Computed values

Within r²SCAN+rVV10, at 300 K with vibrations, Bi1 Ge1 Pr1 (space group Cmcm) is found to have a volume at 300 K with vibrations by r2SCAN of 27.71 Å³ per atom.

Within r²SCAN+rVV10, Cd16 Hg7 Ir1 S8 Se16 (space group P1) is found to have a volume of 27.2 Å³ per atom.

The (111) surface plane of Ta11NiSi24 (tantalum nickel silicide) (space group C2) (spin-unpolarized) was studied in DFT-r2SCAN, where its surface energy equals 1.87 J/m².

Within DFT-r2SCAN, Ti4OsBi2 intermetallic (space group I4/mcm) is found to have a formation energy of -0.36 eV per atom.

Within HSE06+D3, CdZn2Se3 (cadmium zinc selenide) (space group Cc) is found to have a volume of 23.9 Å³ per atom.

Within DFT-r2SCAN, Gd2RuGa4Sn2 intermetallic (space group I4/mmm) is found to have a volume of 21.6 Å³ per atom.

pyrite-type magnesium peroxide was studied in DFT-HSE06, where its calculated least direct gap equals 6.51 eV. Experiment gives MgO2 (Pa-3) an optical gap of 4.41 eV (nanostructure, UV-Vis absorption).

A neutral Ca vacancy in CaPtCd2 (space group Cmcm) (Ca-rich) was studied in DFT-r2SCAN, where its formation energy equals 2.74 eV.

Within DFT-r2SCAN, the (111) surface plane of orthorhombic ditungsten carbide is found to have a work function of 4.17 eV. Measurements on W2C (phase not stated) find a work function of 4.58 eV (Richardson value, A = 190 A/cm2K2, thermionic emission).

Sc2Rh3Sn intermetallic (space group P-3m1) was studied in r²SCAN+rVV10, where its density equals 8.80 g/cm³, its energy above competing phases equals 15 meV/atom, its cohesive energy equals 5.87 eV/atom and its states at Fermi level equals 0.70 per eV per atom.

Ge1 O8 Ti3 (space group C222) was studied in DFT-HSE06, where its calculated least direct gap equals 3.97 eV and its calculated band gap with spin-orbit coupling equals 3.96 eV.

MoGaSi (molybdenum gallium silicide) (space group Cmcm) was studied in DFT-r2SCAN, where its density equals 7.46 g/cm³, its cohesive energy equals 4.57 eV/atom and its states at Fermi level equals 0.197 per eV per atom.